Computed values

We ran evGW0@r²SCAN on ZnHfN2 (P3m1) (+3% uniaxial strain along [0001]) and found that its calculated electronic band gap is 3.15 eV. When copper silicide (Cu3Si2) (No. 166) is calculated with DFT-PBEsol (remark: without LO-TO splitting), the maximum zone-center phonon frequency (no LO-TO splitting) is 342 cm⁻¹. When ZnSe (P42/mnm) is calculated with DFT-PBEsol, the average volume per atom is 23.5 Å³ per atom. As measured, ZnSe (F-43m) has a volume of 22.55 Å³/atom (diffraction). We ran PET-OMat-S (machine-learned potential) on α-CdP2 (-2.4% biaxial strain in the (001) plane) and found that its lowest zone-center optical phonon frequency (negative if imaginary) is 54.95 cm⁻¹. We ran r²SCAN0 on Bi2O2Se (No. 139) and found that its calculated min. direct gap is 3.087 eV. When magnesium lead tin selenide (MgPb2SnSe4) (No. 12) (at 1 GPa) is calculated with DFT (r2SCAN), the average volume per atom is 26.3 Å³ per atom. When YSeO3F (No. 11) (+1.5% uniaxial strain along [100]) is calculated with DFT-PBEsol, the energy relative to the unstrained structure is 1.677 meV per atom and the uniaxial tensile stress (negative in compression) is 2.150 GPa. When CoZn2Al6 (P-62m) is calculated with DFT (r2SCAN), the E_form is -0.10 eV atom⁻¹. When barium strontium molybdenum oxide (BaSrMo2O8) (No. 6) is calculated with HSE06+BSE, the exciton binding energy (lowest direct state) is 2.349 eV, the E_opt (first bright exciton) is 4.434 eV and the refractive index n at 589 nm with electron-hole interaction is 1.927. When InAlBSb3 (No. 8) is calculated with PET-OMAD-S (machine-learned potential), the average volume per atom is 26.3 Å³ per atom. When In4GaP2Sb3 (No. 160) (+2% biaxial strain in the (0001) plane, other dimensions held) is calculated with DFT (r2SCAN), the mean distance to the closest neighbouring atom is 2.652 Å, the smallest first-neighbour distance of antimony is 2.725 Å and the maximum distance from Sb to its first-shell neighbors is 2.862 Å. We ran DFT (r2SCAN) on Cd4S2TeSe (No. 119) and found that its E_form is -0.59 eV atom⁻¹. We ran GAM on TiNbCo4Al2 (Pmm2) (remark: doubtful: the average over energy may be far from the value at the Fermi level itself, and can even change the other way) and found that its density of states within about 0.2 eV of the Fermi energy is 1.020 states/eV per atom. We ran vdW-DF-cx on cobalt platinum bromide (CoPtBr6) (No. 148) and found that its largest atomic spin magnetic moment is 2.264 μB. When Pb3SiGe4 (No. 160) (on the lattice of Sn3SiGe4) is calculated with hybrid DFT (HSE06), the density of states within about 0.2 eV of the Fermi energy is 0.172 states/eV per atom. When CuAu-ordered CuInS2 (No. 115) (+3% biaxial strain in the (110) plane) is calculated with hybrid DFT (HSE06), the average volume per atom is 21.9 Å³ per atom. In the lab, unstrained CuInS2 (I-42d) shows a volume of 21.22 Å³/atom (diffraction). When calcium lanthanum silicide (Ca2LaSi6) (No. 191) is calculated with AM05+SOC, the calculated electronic band gap is 0.00 eV. We ran DFT-PBEsol on chromium cadmium indium fluoride (CrCdInF6) (No. 149) (on the lattice of MoCdInF6) (remark: doubtful: two programs disagree under PBEsol) and found that its largest atomic spin magnetic moment is 2.522 μB. When In2Ga2N3As (No. 25) (on the lattice of In2Al2N3As) is calculated with PET-OMat-S (machine-learned potential) (remark: without LO-TO splitting), the maximum zone-center phonon frequency (no LO-TO splitting) is 558 cm⁻¹. We ran DFT (r2SCAN) on MoAgPt (I4mm) (on the lattice of MoRhPt) and found that its basal-plane resistivity due to electron-phonon scattering at 300 K is 13.44 μΩ-cm, its ρph(300 K) along c is 16.99 μΩ-cm, its electron-phonon mass enhancement parameter λ is 0.410 and its electronic mean free path at T = 300 K is 8.655 nm. When calcium indium sulfide (Ca2In2S5) (No. 164) (-0.8% biaxial strain in the (0001) plane) is calculated with rVV10, the lowest zone-center optical phonon frequency (negative if imaginary) is 28.91 cm⁻¹. When calcium lanthanum niobium oxide (Ca2LaNbO6) (No. 12) is calculated with r²SCAN+D3(BJ)-ATM, the ε∞ (isotropic average) is 4.329 and the static refractive index n(0) averaged over directions is 2.081. We ran rev-vdW-DF2 on CsKWO2F4 (Cm) and found that its calculated electronic band gap is 2.66 eV. When ZnGeO3 (No. 155) is calculated with hybrid DFT (HSE06), the calculated electronic band gap is 3.63 eV.